Calculations on Bi3SbSe6 in No. 11 with phonons at Γ and the response to a field (r2SCAN+rVV10) yield a static permittivity, as AMSET was given it of 54.2 and a polar phonon's effective energy of 16 meV.
Calculations on Ba3Ti3O6(BO3)2 in P-62m with DD-RSH-CAM with spin-orbit coupling yield a calculated band gap of 5.07 eV.
With r2SCAN, we obtain for zinc silicate in No. 62 a calculated band gap of 3.42 eV. When Zn2SiO4 (willemite, R-3) is measured, the band gap is 5.4 eV.
With r2SCAN, we obtain for Ti5MgO11 in No. 36 a net moment of 0.00 μB per atom.
With r2SCAN, we obtain for TaLi7O6 in No. 1 (temperature: 300) a lattice thermal conductivity in its best direction at 300 K by the Boltzmann equation in r2SCAN of 3.50 W/(m K), a mean lattice thermal conductivity with one isotope of each element at 300 K by the Boltzmann equation in r2SCAN of 3.22 W/(m K), a share of the heat-carrying phonons' scattering that is by four-phonon collisions at 300 K by the Boltzmann equation in r2SCAN of 16.9 %, a free path beyond which half of the heat is carried at 300 K by the Boltzmann equation in r2SCAN of 23.0 nm, a lattice thermal conductivity along a at 300 K by the Boltzmann equation in r2SCAN of 3.33 W/(m K) and a lattice thermal conductivity along b at 300 K by the Boltzmann equation in r2SCAN of 3.21 W/(m K).
With Boltzmann equation in r2SCAN, we obtain for monoclinic AlNbO4 in C2/m a share of the lattice thermal conductivity that is tunnelling between modes at 300 K by the Boltzmann equation in r2SCAN of 2.35 %, a ratio of the best direction's lattice thermal conductivity to the worst's at 300 K by the Boltzmann equation in r2SCAN of 1.44, a lattice thermal conductivity in its worst direction at 300 K by the Boltzmann equation in r2SCAN of 14.72 W/(m K), a mean width of the phonons, as a share of their frequency, at 300 K by the Boltzmann equation in r2SCAN of 1.32 % and a mean lattice thermal conductivity in r2SCAN at 300 K of 17.06 W/(m K). In experiments on AlNbO4 (C2/m), the thermal conductivity is 2 W/(m K) (polycrystal, 90.6% dense, 298 K, laser flash with DSC heat capacity).
Calculations on the (001) surface of Mn3Fe in Pmmm with r2SCAN yield a surface energy of 1.74 J/m².
With r2SCAN, from the optical spectrum, we obtain for YLa2O3 in No. 164 a plasma energy of the free electrons of 4.69 eV.
With HSE06, we obtain for Cu2AgPS4 in No. 31 a calculated least direct gap of 2.60 eV.
Calculations on Nb5Te4 in No. 87 with r2SCAN, from the Fermi surface yield a mean plasma frequency of 2.72 eV.
With Boltzmann equation in r2SCAN, we obtain for ZnMg3O4 in No. 221 a share of the lattice thermal conductivity that is tunnelling between modes at 300 K by the Boltzmann equation in r2SCAN of 2.71 %, a ratio of the best direction's lattice thermal conductivity to the worst's at 300 K by the Boltzmann equation in r2SCAN of 1.00, a lattice thermal conductivity in its worst direction at 300 K by the Boltzmann equation in r2SCAN of 22.95 W/(m K), a mean width of the phonons, as a share of their frequency, at 300 K by the Boltzmann equation in r2SCAN of 1.51 % and a mean lattice thermal conductivity at 300 K by the Boltzmann equation in r2SCAN of 22.95 W/(m K).
With r2SCAN+rVV10, we obtain for half-Heusler SnPtTi in No. 216 an energy of formation of -0.94 eV per atom.
Calculations on GaY4Ge3 in No. 25 with r2SCAN yield a phonon-limited resistivity at 300 K along the best direction in r2SCAN, with any correction for spin-orbit coupling of 15.92 μΩ cm.
Calculations on the (110) surface of iron cobaltite in No. 74 with r2SCAN (remark: may be polar) yield a surface energy of 1.34 J/m².
With r2SCAN, we obtain for Al2C3N6 in No. 167 a calculated band gap of 3.41 eV.
With HSE06, we obtain for Ga4AsP3 in No. 215 a calculated least direct gap of 1.95 eV, a calculated band gap with spin-orbit coupling of 1.89 eV, a density of 4.42 g/cm³ and an energy above competing phases of 8 meV/atom. Experiment gives GaP0.75As0.25 (alloy, F-43m) a band gap of 2.12 eV (300 K, indirect, single-crystal epitaxial film, optical measurement).